DFT results

Calculations on monoclinic Fe4 Mo3 Nb1 Ti4 in P2/m, #10 (under 8 GPa) with r²SCAN yield a distance from iron to the furthest atom in its first coordination sphere of 3.002 Å and a relative volume change of -3.550 %.
With r²SCAN, we obtain for tetragonal Ga1 Rh6 Ta1 in P4/mmm, #123 a volume per atom of 14.2 Å³/atom.
With HSE06, we obtain for tetragonal Cd1 Mg1 Sb4 Sn2 in I4̄, #82 a volume per atom of 34.8 Å³/atom.
With r²SCAN, we obtain for tetragonal Au4 Mn1 Zn3 in I4/mmm, #139 a total magnetic moment per atom of 0.52 μB/atom.
Calculations on tetragonal Fe1 Pd5 Sb1 in P4/mmm, #123 with AM05 (remark: doubtful: it includes the strain energy of another functional's geometry) yield an enthalpy of formation of -0.20 eV/atom.
With r2SCAN+D3(BJ), we obtain for monoclinic C₁₀H₁₀Cl₄N₂Pt in C2/m, #12 (under 1.5 GPa) a calculated E_gap of 1.07 eV.
Calculations on Nb₇Ni₆ mu phase (under 5 GPa) with r²SCAN yield an average DOS within approximately ±0.4 eV of the Fermi level of 0.956 states/eV per atom.
Calculations on wolframite-type NiMoO₄ in P2/c, #13 with HSE06 yield a largest on-site spin moment of 1.732 μB. Experiment gives NiMoO4 (C2/m) an ordered moment of 1.62 μB (for Ni, 1.5 K, neutron powder diffraction).
Calculations on rhombohedral Ca3 O6 Se1 in R3̄, #148 with LDA yield a m_h* (harmonic average over directions) of 2.079 mₑ.
Calculations on Ca2MnO3 in Immm with optB88-vdW+U yield a largest on-site spin moment of 4.601 μB.
Calculations on monoclinic As4 Mo1 Nb1 in P2/m, #10 (shear strain of +1.5% between the [010] and [001] directions) with r²SCAN yield a mean NN distance of 2.574 Å, a minimum first-shell coordination distance d_min of Nb of 2.628 Å and a distance from niobium to the furthest atom in its first coordination sphere of 3.376 Å.
Calculations on U2Co3Si in P63/mmc (+3.6% biaxial strain in the (0001) plane, other dimensions held) with PBEsol yield an average DOS within approximately ±0.4 eV of the Fermi level of 1.686 states/eV per atom, a spin polarisation in the vicinity of the Fermi level of 14.47 %, a largest on-site spin moment of 0.539 μB, a strain energy of 45.08 meV per atom and a mean in-plane normal stress in the tension-positive convention of 13.46 GPa.
With rVV10, we obtain for hexagonal He in P6₃/mmc, #194 (under 1.5 GPa) a C33 of 15.43 GPa, a C44 of 2.84 GPa and a Poisson's ratio ν_H in the Hill approximation of 0.324.
With r²SCAN, we obtain for tetragonal Ag1 Li8 in I4/mmm, #139 a volume per atom of 18.3 Å³/atom.
With MACE-MPA-0+D3(BJ) (machine-learned potential), we obtain for tetragonal Nb1 Se4 Y1 in I4₁/a, #88 a volume per atom of 24.8 Å³/atom.
Calculations on tetragonal In1 Pd6 V1 in P4/mmm, #123 (under 5 GPa) with r²SCAN yield a total magnetic moment per atom of 0.14 μB/atom.
Calculations on tetragonal Cr1 Ra1 S2 in P4/nmm, #129 with r²SCAN (remark: without LO-TO splitting) yield a highest optical phonon frequency at Γ of 315 cm^-1.
With HSE12s, we obtain for monoclinic Co2 Sc4 Sn5 in C2/m, #12 (at the lattice parameters of Y₄Co₂Sn₅) a calculated E_gap of 0.00 eV.
With LDA, we obtain for orthorhombic Co1 Hf1 Mn1 Pt1 in Pmmm, #47 an average DOS within approximately ±0.2 eV of the Fermi level of 0.892 states/eV per atom, a mean Fermi velocity ⟨v_F⟩ of 3.135 10⁵ m/s, a spin polarisation in the vicinity of the Fermi level of -31.93 %, a Voigt–Reuss–Hill shear modulus of 79.08 GPa, a Young's modulus E in the Hill approximation of 207.0 GPa and a largest on-site spin moment of 2.833 μB.
With PBEsol, we obtain for CuAlSiTe4 in I-4 an enthalpy of formation of -0.17 eV/atom.
Calculations on monoclinic C₂₆H₂₀N₂O₄Se₄ in C2/c, #15 with SCAN+rVV10 yield a volume per atom of 10.8 Å³/atom.
With r²SCAN, we obtain for tetragonal O2 Ta1 in I4₁/a, #88 a m_h* (harmonic average over directions) of 2.547 mₑ and a Γ-point frequency of the computational cell's topmost phonon branch of 789.5 cm^-1.
Calculations on cubic Ga1 Nb1 O6 Pb2 in Fm3̄m, #225 with PET-OMat-S (machine-learned potential) yield a volume per atom of 13.0 Å³/atom.
Calculations on Li2SnGeS4 in Cm (-1.5% biaxial strain in the (100) plane, other dimensions held) with r²SCAN yield a calculated E_g^dir of 2.437 eV.
With GLLB-SC, we obtain for monoclinic As5 B6 Sb1 in Pm, #6 (remark: doubtful) a CBM effective mass of 0.30 mₑ.
With PBE0@PBE, we obtain for orthorhombic Mo1 O8 Ta2 in Cmm2, #35 (biaxially strained by +0.8% in the (100) plane) a calculated E_gap of 3.61 eV.
With HSE06, we obtain for rhombohedral Cd1 Mg1 S4 Zn2 in R3m, #160 (biaxially strained by -0.75% in the (0001) plane) a calculated E_g^dir of 2.787 eV.
Calculations on monoclinic P4 S9 in P2₁/c, #14 (+2% uniaxial deformation along [100], cell otherwise fixed) with r2SCAN+D4 yield a calculated E_gap of 2.89 eV.
Calculations on tetragonal Ag1 C2 Cs1 in P4₂/mmc, #131 with HSE06 yield a volume per atom of 31.4 Å³/atom.
With vdW-DF-cx, we obtain for monoclinic Cu7 O4 Tl1 in C2/m, #12 (remark: doubtful: it includes the strain energy of another functional's geometry) an enthalpy of formation of -0.39 eV/atom.
Calculations on tetragonal Cr1 F2 O1 in P4/mmm, #123 with AM05 (remark: not the ground state) yield an average DOS within approximately ±0.2 eV of the Fermi level of 0.247 states/eV per atom, a mean Fermi velocity ⟨v_F⟩ of 4.584 10⁵ m/s, a spin polarisation in the vicinity of the Fermi level of 90.01 % and a largest on-site spin moment of 1.600 μB.
With PBEsol, we obtain for trigonal Cd3 S4 Se4 Zn5 in P3m1, #156 (under 6 GPa) a volume per atom of 21.0 Å³/atom.